When trigonal Ba$_{3}$Pt$_{2}$Zn$_{2}$As$_{4}$ [P-3m1] is calculated with r²SCAN, the formation energy is -0.98 eV per atom. When triclinic cadmium pyroborate (Cd$_{2}$B$_{2}$O$_{5}$) [P-1] (temperature: 300) is calculated with Boltzmann equation in the hybrid HSE06, the mean lattice thermal conductivity at 300 K by the Boltzmann equation in HSE06 is 2.37 W/(m K), the lattice thermal conductivity in its worst direction at 300 K by the Boltzmann equation in HSE06 is 1.93 W/(m K), the ratio of the best direction's lattice thermal conductivity to the worst's at 300 K by the Boltzmann equation in HSE06 is 1.52, the mean width of the phonons, as a share of their frequency, at 300 K by the Boltzmann equation in HSE06 is 4.59 % and the share of the lattice thermal conductivity that is tunnelling between modes at 300 K by the Boltzmann equation in HSE06 is 16.87 %. When TlHgO [C2/m] is calculated with r2SCAN, from the elastic constants, the longitudinal sound speed of a polycrystal is 1.89 km/s, the shear sound speed of a polycrystal is 1.00 km/s and the Debye temperature from the elastic constants is 104 K. When hexagonal MnOs$_{3}$ [P6$_{3}$/mmc] is calculated with r²SCAN, the largest atomic moment is 2.69 μB, the magnetisation is 0.24 T, the size of the spin polarisation at Fermi level is 37 % and the lead of parallel spins over the best other order is 39 meV per magnetic atom. When betaII-lithium zinc silicate is calculated with r²SCAN, the net magnetic moment is 0.00 μB per atom. We ran r²SCAN on monoclinic Ca$_{2}$Pd$_{2}$In [C2/c] and found that its density is 5.90 g/cm³, its energy above competing phases is -34 meV/atom, its cohesive energy is 3.72 eV/atom and its states at Fermi level is 0.28 per eV per atom. We ran r2SCANh on trigonal GaGeO$_{3}$ [P-31m] and found that its volume is 12.5 Å³ per atom. When orthorhombic RuGa$_{2}$ [Fddd] is calculated with Boltzmann equation in r2SCAN+rVV10, the share of the lattice thermal conductivity that is tunnelling between modes at 300 K by the Boltzmann equation in r2SCAN is 3.12 %, the ratio of the best direction's lattice thermal conductivity to the worst's at 300 K by the Boltzmann equation in r2SCAN is 1.68, the lattice thermal conductivity in its worst direction at 300 K by the Boltzmann equation in r2SCAN is 6.74 W/(m K), the mean width of the phonons, as a share of their frequency, at 300 K by the Boltzmann equation in r2SCAN is 1.03 % and the mean lattice thermal conductivity at 300 K by the Boltzmann equation in r2SCAN is 8.36 W/(m K). As measured, it has a thermal conductivity of 7 W/(m K) (polycrystal, 95% dense, 295 K, laser flash). When Ca5Ga2As6 [Pbam] is calculated with HSE06, the theoretical least direct gap is 0.71 eV. We ran Boltzmann equation in PET-MAD, on a structure that the potential relaxed and DFT didn't on trigonal ordered Cd$_{0.25}$Zn$_{0.75}$O [P3m1] (temperature: 300) and found that its share of the lattice thermal conductivity that is tunnelling between modes at 300 K by the Boltzmann equation in a learned potential is 0.83 %, its share of the heat-carrying phonons' scattering that is by four-phonon collisions at 300 K by the Boltzmann equation in a learned potential is 10.5 %, its free path beyond which half of the heat is carried at 300 K by the Boltzmann equation in a learned potential is 40.9 nm, its lattice thermal conductivity along a at 300 K by the Boltzmann equation in a learned potential is 18.16 W/(m K), its lattice thermal conductivity along b at 300 K by the Boltzmann equation in a learned potential is 18.16 W/(m K) and its lattice thermal conductivity along c at 300 K by the Boltzmann equation in a learned potential is 9.34 W/(m K). We ran perturbation theory (r2SCAN) on orthorhombic CuBeGaSe$_{3}$ [C222$_{1}$] (temperature: 600, bands: hse06, carriers: electrons, doping: 19) and found that its electronic permittivity, as AMSET was given it is 7.6. We ran r²SCAN on orthorhombic BaPd$_{2}$Bi [Pnma] and found that its density is 8.97 g/cm³, its energy above competing phases is 6 meV/atom and its states at Fermi level is 0.36 per eV per atom.